First-principles data

[MACE-MPA-0 (machine-learned potential)] As4Ga3In3Sb2 in #6: ΔEf = -0.2 eV/atom
[DFT-PBE] ordered Mg0.2Zn0.8O in #8, -2.4% equibiaxial strain in (100) (remark: doubtful: the differences between the cells may be largely numerical noise or rounding): effective mass of electrons = 0.19 m_0
[HSE06@PBE] Mg4HfSnSi2N8 in P1, on the lattice of Mg4SnGeSi2N8: calculated direct band gap = 4.495 eV
[DFT-r2SCAN] lead hafnium oxide in #160: calculated band-gap energy = 3.4 eV; vs expt.: PbHfO3 (perovskite, Pbam): band gap 3.4 eV (optical measurement)
[DFT-PBEsol] Ge5Pb6Sn in #156: ΔEf = 0.2 eV/atom
[HSEsol] CdSnO2 in P4/nmm: calculated direct band gap = 1.847 eV
[PET-OMat-S (machine-learned potential)] NiSi4Zr in #166: wavenumber of the lowest-lying optical phonon at the Brillouin zone centre (negative if imaginary) = 125.4 cm^-1
[PET-MAD-S 1.6 (machine-learned potential)] KNa5S6 in #38: Hill-averaged shear modulus GH = 9.73 GPa, VRH Young's modulus = 25.96 GPa, Poisson's ratio (Voigt–Reuss–Hill average) = 0.335, polycrystalline longitudinal sound velocity = 4.397 km/s, shear sound speed (polycrystalline) = 2.192 km/s, Debye temperature from elastic wave velocities = 255.0 K